PBE+D3(BJ) predicts that ordered MgCl1.5Br0.5 [P-6m2] (remark: doubtful: it includes the strain energy of another functional's geometry) has an E_f of -1.70 eV atom⁻¹. PBE gives P substituting for O in NiO [R-3m] (1 in 14) (remark: doubtful) a total spin magnetic moment of the cell of 0.004 μ_B and a largest local spin magnetic moment μ_spin of 1.398 μ_B. PBE predicts that the (1 0 1) face of thallium gallium telluride (TlGaTe2) [I4/mcm] (5.3 Å thin film) has an EA of 3.94 eV. r2SCAN gives Hg substituting for Ag (Hg_Ag) (9-fold site) in In6Ag4Rb [P-6m2] (with 25% mercury) a lattice constant a of 8.340 Å, a c of 4.598 Å, an average distance from the dopant site to its 9 nearest neighbors of 3.015 Å and a relative change in mean atomic volume of 3.648 %. vdW-DF-C09 gives a two-dimensional (2D) nanosheet of indium monosulfide (InS) [P63/mmc] (4-layer stack) a valence band maximum below the vacuum level of 5.87 eV. PBE predicts that CuAu-ordered Al0.5Ga0.5As [P-4m2] has a density of 4.329 g/cm³, an average nearest-neighbor distance of 2.483 Å, a mean interatomic distance between aluminum and its 4 nearest neighbouring atoms of 2.480 Å and a mean interatomic distance between gallium and its 4 nearest neighbouring atoms of 2.491 Å. Stillinger-Weber (force field) predicts that ordered Zn0.4Cd0.6S0.2Se0.4Te0.4 [Cm] has an incompressibility of 58 GPa. HSE06+D3(BJ) predicts that a slab model of the (001) surface of tin dioxide (SnO2) (thickness t ≈ 8 Å) has a calculated band gap Eg of 2.12 eV. PBE gives the Ni3Cu (1 1 1) surface [Pm-3m] (6.0 Å thin film) (remark: doubtful) a net magnetization of 0.45 μB per atom. CHGNet 0.3.0 (machine-learned potential) gives galena (lead(II) sulfide) a volume per atom of 27.2 Å³ per atom. Experiment gives it a volume of 25.86 Å³/atom (120 K, diffraction). PBE predicts that the (110) surface of Ti2ZnSi [Pmmm] (8.9 Å film) (remark: doubtful: it includes the strain energy of another functional's geometry) has a surface energy per unit area of 1.55 J m⁻². r2SCAN gives Si substituting for Sb (Si_Sb) in ordered InP0.25As0.5Sb0.25 [R3m] (1 in every 4 substituted) (remark: doubtful) a ΔE_sub of 0.92 eV. PBEsol0 gives the Al2ScInO6 (0 0 1) surface [P21/c] (7.7 Å thin film) a calculated smallest valence-to-conduction band gap at the same k-point of 3.538 eV. PBEsol gives Bi substituting for Sn (site 2 of 2) in RbSn2P3O12 [R-3] (1 in 4) a total spin magnetic moment of the cell of 1 μ_B and a largest local spin magnetic moment μ_spin of 0.166 μ_B. PBE gives beta-manganese pyrovanadate [C2/m] (remark: not the ground state) a largest local spin magnetic moment μ_spin of 3.825 μ_B. As measured, Mn2V2O7 (alpha, triclinic, P-1) has an ordered moment of 5.19 μB (single crystal, for Mn, 4 K, single-crystal neutron diffraction refinement). PW91 predicts that the AlGaNAs (11-20) surface [P3m1] (3.6 Å thin film) has an EA of 3.06 eV.